Calculated properties

* AlB4N5 [No. 119]: DFT-r2SCAN a 2.644 Å, lattice constant c 19.15 Å, density 3.479 g/cm³, mean nearest-neighbor separation 1.613 Å
* MoW2Nb2C5 [No. 156]: WC (remark: doubtful: it includes the strain energy of another functional's geometry) ΔH_f -0.2 eV per atom
* Al3CuSc2 [No. 166]: BEEF-vdW DOS within ~0.2 eV of E_F 0.789 states/eV per atom
* Sb2Se2Te [No. 166], shear strain of +3% between the [11-20] and [0001] directions: HSE06+D3 calculated minimum direct energy gap 0.861 eV, E_strain 0.854 meV atom⁻¹, σ_shear 0.387 GPa
* GeC [No. 166], -1.5% (0001) biaxial strain: DFT-PBEsol E_strain 8.158 meV atom⁻¹, mean in-plane normal stress in the tension-positive convention -7.219 GPa
* AlTiO3 [No. 148], +1% (0001) biaxial strain: DFT-PBEsol DOS within ~0.2 eV of E_F 0.400 states/eV per atom, electron spin polarization in an energy window around E_F 98.50 %, largest atomic spin magnetic moment 0.702 Bohr magnetons, E_strain 2.546 meV atom⁻¹, mean in-plane normal stress in the tension-positive convention 4.177 GPa
* Cs2FCl [No. 166]: PBEsol+D3 ΔH_f -2.4 eV per atom
* ordered MgMnSi0.5Ge0.5 [No. 74]: PBEsol+DMFT (remark: not the ground state) long-time d-shell moment in the paramagnet (maximum over sites) 2.699 Bohr magnetons, maximum instantaneous local moment of a d shell 3.079 Bohr magnetons
* PbSb2SnO6 [R3]: DFT-r2SCAN mean atomic volume 19 Å3/atom
* GaIn3N3As [P3m1]: DFT-HSE06 calculated energy band gap 0.0 eV
* RhV [No. 221]: MS2 ΔH_f -0.3 eV per atom
* MoAsP [No. 12]: PET-OMAD-S (machine-learned potential) ΔH_f -0.4 eV per atom
* InHgPSe [No. 160]: DFT-HSE06 (remark: doubtful: it includes the strain energy of another functional's geometry) ΔH_f -0.3 eV per atom
* Al2GaN3 [No. 44]: DFT-HSE06 calculated minimum direct energy gap 4.591 eV; vs observed: Al2GaN3 (alloy, P63mc): band gap 4.87 eV (film, optical transmittance and reflectance)
* ordered Sn0.125Ge0.125Si0.75 [No. 25], shear strain of +1.5% between the [010] and [001] directions: DFT-r2SCAN (remark: without LO-TO splitting) highest Γ-point phonon frequency 486 cm-1
* RbLi2BiBrCl5 [P1]: DFT-PBEsol static dielectric constant ε_0 9